Q: What does r2SCAN give for stannite CdCu2SiTe4 (+1.5% biaxial strain in the (001) plane, other dimensions held) (remark: without LO-TO splitting)?
A: The highest-frequency Γ mode without LO–TO splitting is 337 cm^-1.

Task: estimate the r2SCAN result for Pb4MgS4Se (R-3m) (remark: without LO-TO splitting).
Answer: highest-frequency Γ mode without LO–TO splitting 278 cm^-1

Task: estimate the PET-OMAD-S (machine-learned potential) result for Na2HgSiS4 (I-42m) (remark: without LO-TO splitting).
Answer: highest-frequency Γ mode without LO–TO splitting 523 cm^-1

Task: estimate the MACE-MPA-0 (machine-learned potential) result for GaMn2Re (Fm-3m) (remark: without LO-TO splitting).
Answer: highest-frequency Γ mode without LO–TO splitting 240 cm^-1

Q: What does PBEsol give for CdZnBe2S4 (Pm) (on the lattice of Be2ZnCdSe4) (remark: without LO-TO splitting)?
A: The highest-frequency Γ mode without LO–TO splitting is 480 cm^-1.

Task: estimate the r2SCAN result for Y2CoPtB (P4/mmm) (+1.5% biaxial strain in the (110) plane) (remark: without LO-TO splitting).
Answer: highest-frequency Γ mode without LO–TO splitting 699 cm^-1

Q: What does BEEF-vdW give for Hf2CuAl (Pmmm) (remark: without LO-TO splitting)?
A: The highest-frequency Γ mode without LO–TO splitting is 305 cm^-1.

Task: estimate the PET-OMAD-S (machine-learned potential) result for GaAg2Sc (P4/mmm) (remark: without LO-TO splitting).
Answer: highest-frequency Γ mode without LO–TO splitting 217 cm^-1

Q: What does PBEsol give for Cd2RbCsP2 (P4mm) (+1.6% biaxial strain in the (001) plane, other dimensions held) (remark: without LO-TO splitting)?
A: The highest-frequency Γ mode without LO–TO splitting is 236 cm^-1.

Task: estimate the PBEsol result for ordered Mg0.75Hg0.25Te (P-43m) (+3% uniaxial strain along [001]) (remark: without LO-TO splitting).
Answer: highest-frequency Γ mode without LO–TO splitting 267 cm^-1

Task: estimate the r2SCAN result for α-Li2O (+3% uniaxial strain along [001]) (remark: without LO-TO splitting).
Answer: highest-frequency Γ mode without LO–TO splitting 547 cm^-1
Experimentally, unstrained Li2O (antifluorite, Fm-3m) has a highest zone-centre phonon of 520 cm⁻¹ (powder, Raman spectroscopy).

Task: estimate the MACE-MPA-0 (machine-learned potential) result for In2Ga4PSb5 (P3m1) (+2.4% biaxial strain in the (11-20) plane) (remark: without LO-TO splitting).
Answer: highest-frequency Γ mode without LO–TO splitting 314 cm^-1

Q: What does PBEsol give for Zn5Cd2S7 (R3m) (remark: without LO-TO splitting)?
A: The highest-frequency Γ mode without LO–TO splitting is 343 cm^-1.

Task: estimate the PBEsol result for Pt2AuZn (Pmm2) (remark: without LO-TO splitting).
Answer: highest-frequency Γ mode without LO–TO splitting 185 cm^-1

Task: estimate the PBEsol result for ZrTe (P-6m2) (+0.8% biaxial strain in the (10-10) plane) (remark: without LO-TO splitting).
Answer: highest-frequency Γ mode without LO–TO splitting 205 cm^-1

Q: What does PBEsol give for FrCs3Cl4 (Cmmm) (remark: without LO-TO splitting)?
A: The highest-frequency Γ mode without LO–TO splitting is 136 cm^-1.

Q: What does PBEsol give for Sn2PtEuSi (I4mm) (remark: without LO-TO splitting)?
A: The highest-frequency Γ mode without LO–TO splitting is 385 cm^-1.

Task: estimate the PBEsol result for CdCa3O4 (Pmmm) (-1.5% biaxial strain in the (001) plane, other dimensions held) (remark: without LO-TO splitting).
Answer: highest-frequency Γ mode without LO–TO splitting 466 cm^-1

Q: What does PBEsol give for W5TaTi2 (C2/m) (remark: without LO-TO splitting)?
A: The highest-frequency Γ mode without LO–TO splitting is 295 cm^-1.

Q: What does HSE06 give for Cd5PbSe6 (R3) (remark: without LO-TO splitting)?
A: The highest-frequency Γ mode without LO–TO splitting is 188 cm^-1.

Q: What does r2SCAN give for GaAlSrB2O7 (R3) (-1.5% biaxial strain in the (0001) plane) (remark: without LO-TO splitting)?
A: The highest-frequency Γ mode without LO–TO splitting is 1303 cm^-1.

Task: estimate the HISS result for Z-phase TaCrN (P4/nmm) (+0.5% biaxial strain in the (100) plane) (remark: without LO-TO splitting).
Answer: highest-frequency Γ mode without LO–TO splitting 628 cm^-1

Q: What does PBEsol give for ordered Cs0.8K0.2H (R-3m) (remark: without LO-TO splitting)?
A: The highest-frequency Γ mode without LO–TO splitting is 725 cm^-1.

Task: estimate the rVV10 result for Sc2Se3 (Pnma) (remark: without LO-TO splitting).
Answer: highest-frequency Γ mode without LO–TO splitting 258 cm^-1